Calculated properties

With PBEsol, we obtain for Ge2SbGaS5 (P3m1) (remark: doubtful: it includes the strain energy of another functional's geometry) an energy of formation of -0.36 eV/atom.
Calculations on MnFeAl2 (P4/mmm) (-0.5% uniaxial strain along [100]) with PET-OMat-S (machine-learned potential) yield a volume of 12.3 Å³/atom.
In experiments on Lu2CoMnO6 (P21/c), the saturation moment per atom is 0.6 μB (monoclinic double perovskite, ceramic, in a saturating field, 0.5 K, pulsed-field extraction magnetometry). Calculations on double perovskite Lu2CoMnO6 with PBE+U yield a net moment of 0.60 μB/atom.
Experimentally, S (Fddd) has a Young's modulus of 19.4 GPa. Experimentally, S (orthorhombic, Fddd) has a shear modulus of 5.3 GPa (single crystal, 298 K, isotropic average). Calculations on sulfur (P3_121) with PBE+D3(BJ) yield a hole mass (harmonic mean over directions) of 0.797 m_e, a shear modulus (Hill average) of 9.32 GPa, a Young's modulus (Hill average) of 23.45 GPa, an elastic constant C11 of 14.09 GPa and an elastic constant C12 of 4.95 GPa.
Calculations on breithauptite (nickel antimonide) (P6_3/mmc) with AM05 yield a density of states within about 0.2 eV of the Fermi level of 0.534 states/eV per atom and a mean Fermi velocity of 5.906 10⁵ m/s.
Calculations on tetradymite-type Sb2SeTe2 (+3.6% uniaxial strain along [0001], other dimensions held) with LDA yield a lowest optical phonon at the zone centre (negative if imaginary) of 47.20 cm⁻¹.
With PET-OMat-S (machine-learned potential), we obtain for ScGaAlN3 (P3m1) a volume of 12.3 Å³/atom.
Calculations on tausonite (strontium titanate) (at 6 GPa) with PBE (remark: doubtful) yield a hole mass (harmonic mean over directions) of 1.125 m_e.
With PBEsol, we obtain for NiPdSi2 (P2_1/m) (on the lattice of PtPdSi2) a density of states within about 0.2 eV of the Fermi level of 0.340 states/eV per atom.
Calculations on Co4FePt3 (I4/mmm) (+2% biaxial strain in the (001) plane) with PET-OMat-S (machine-learned potential) yield a volume of 13.2 Å³/atom.
With PBE, we obtain for Al4Sb3As (Amm2) (-0.8% biaxial strain in the (001) plane) a lattice constant a of 4.288 Å, a lattice constant b of 8.574 Å, a lattice constant c of 12.30 Å, a density of 4.026 g/cm³, a mean distance to the nearest neighbour of 2.592 Å and a shortest distance from Al to its first shell of neighbours of 2.529 Å.
When unstrained NbP (non-centrosymmetric body-centred tetragonal (NbAs type), I41md) is measured, the highest zone-centre phonon is 389.2 cm⁻¹ (single crystal, 300 K, polarized micro-Raman). With PBEsol, we obtain for niobium phosphide (P-6m2) (on the lattice of MoP) (remark: without LO-TO splitting) a top optical phonon of 430 cm-1.